DFT (r2SCAN) predicts that Li3La2(BO3)3 in No. 14 has a shear modulus μ of 40 GPa and a Young's modulus of 106 GPa.
DFT (r2SCAN) predicts that AlB2-type ZrB2 in P6/mmm (no spin) has a cell volume per atom of 10 Å³/atom. In experiments on ZrB2 (P6/mmm), the volume is 10.18 Å³/atom (diffraction).
r2SCAN, from the Fermi surface gives Mn2Co3Ga in Cmmm an average unscreened plasma frequency of 3.55 eV.
DD-r2SCANH with spin-orbit coupling gives BiIn24Al7N32 in No. 1 a computed band-gap energy of 1.2 eV.
DFT (r2SCAN) predicts that Ta7Nb8PtC16 in P-1 has a B_0 of 308 GPa.
a hybrid's calculation of manganese's light (HSE06 ΔSCF on r2SCAN+U's structure, scaled to measurement) gives MgGa2GeN4 in No. 31 an emission energy E_em of Mn²⁺ of 2.116 eV.
r2SCAN+rVV10 gives C2N2Se(011) surface in No. 64 a surface formation energy of 0.1 J m⁻².
DFT (r2SCAN) gives Li2AlBO4(100) surface in No. 82 a surface formation energy of 1.1 J m⁻².
r2SCAN+U predicts that pre-perovskite PbTiO3 in No. 87 has a cell volume per atom of 15 Å³/atom. In the lab, it shows a volume of 14.65 Å³/atom (293 K, diffraction).
DFT (r2SCAN) predicts that a neutral vacancy on the Ti sublattice in SrCa3Ti4O12 in No. 6 has a vacancy-induced change in total magnetic moment of 0.00 μB.
DFT (r2SCAN) predicts that ZrMnFe in No. 38 has a maximum local magnetic moment of 3.12 μB, a magnetisation μ_0M of 0.72 T, an absolute value of the spin polarization at E_F of 10 % and an energy change from FM to the most stable non-FM ordering of -34 meV per magnetic atom.
DFT (r2SCAN) gives Ti3Pt7 in No. 12 a mass per unit volume of 16.53 g/cm³, an energy relative to the most stable decomposition products of 16 meV atom⁻¹, a cohesive energy (E_coh) of 6.33 eV/atom and a N(E_F) of 0.42 per eV per atom.
DFT (r2SCAN) predicts that Ta6W3Mo(10-2) surface in No. 11 has a work function φ of 4.8 eV.
DFT (r2SCAN) gives t-HfO2 a computed smallest valence-to-conduction band separation at the same k-point of 5.34 eV. Measurements on HfO2 (phase not stated) find a smallest direct gap of 5.9 eV.
DD-r2SCANH with spin-orbit coupling predicts that Ba4PtO6 in R-3c has a computed band-gap energy of 4.1 eV.
DFT (r2SCAN) gives Sc5Pd3 in P63/mcm a cell volume per atom of 20 Å³/atom.
DFT (r2SCAN) gives Zr5Sb3 in No. 193 (remark: the magnetic order is undecided) a maximum local magnetic moment of 0.22 μB, a magnetisation μ_0M of 0.09 T, an absolute value of the spin polarization at E_F of 23 % and an energy change from FM to the most stable non-FM ordering of 2 meV per magnetic atom.
DFT (r2SCAN) gives half-Heusler TiCoSb in No. 216 a B_0 of 154 GPa.
the study of a defect (r2SCAN+rVV10, against HSE06's band edges) gives the Be interstitial in AgCuInGaTe4 in No. 82 a defect formation energy (DFE) with E_F at the center of the band gap, under defect-favoring growth conditions of 2.50 eV and a ΔE_f of the interstitial (E_F at mid-gap, μ of the pure element) of 2.00 eV.
hybrid DFT (HSE06) predicts that CsPrO2 in P63/mmc (remark: 4f levels left out) has a computed band-gap energy of 4.2 eV.
r2SCAN+rVV10 predicts that Sm2ZrS5 in No. 62 has a formation energy E_f of the most favorable swap defect between two different elements of 1.43 eV.
DFT (r2SCAN) predicts that Y6InSi2 in No. 71 has a total magnetic moment per atom of 0.0 Bohr magnetons per atom.
DFT (r2SCAN) gives Co9Si4B2 in No. 121 a shear modulus μ of 121 GPa and a Young's modulus of 311 GPa.
r2SCAN+rVV10 predicts that YScO3 in No. 62 has a total magnetic moment per atom of 0.0 Bohr magnetons per atom.
DFT (r2SCAN) predicts that MgGa2As2 in No. 166 has a formation enthalpy of -0.4 eV/atom.
r2SCAN+rVV10 gives RbHCl2 in I4/mcm a B_0 of 17 GPa.
derived from HSE06, and from the study of self-trapping (r2SCAN, with the carrier's self-interaction removed), with any spin-orbit correction predicts that RbCuO2 in No. 63 has a computed E_g (incl. any SOC shift) − small electron polaron level depth of 2.08 eV.
DFT (r2SCAN) gives Y2Al in Pnma a B_0 of 57 GPa.
hybrid DFT (HSE06) predicts that Ba5Nb2O10 in No. 36 has a cell volume per atom of 17 Å³/atom.
DFT (r2SCAN) gives Ta2SeS2 in P21/m a shear modulus μ of 51 GPa and a Young's modulus of 128 GPa.
DFT (r2SCAN) predicts that Fe6Ge2B in No. 189 has a mass per unit volume of 7.97 g/cm³, an energy relative to the most stable decomposition products of 22 meV atom⁻¹, a cohesive energy (E_coh) of 4.76 eV/atom and a N(E_F) of 0.51 per eV per atom.
rev-vdW-DF2 predicts that BiSe2 in No. 12 has a formation enthalpy of -0.3 eV/atom.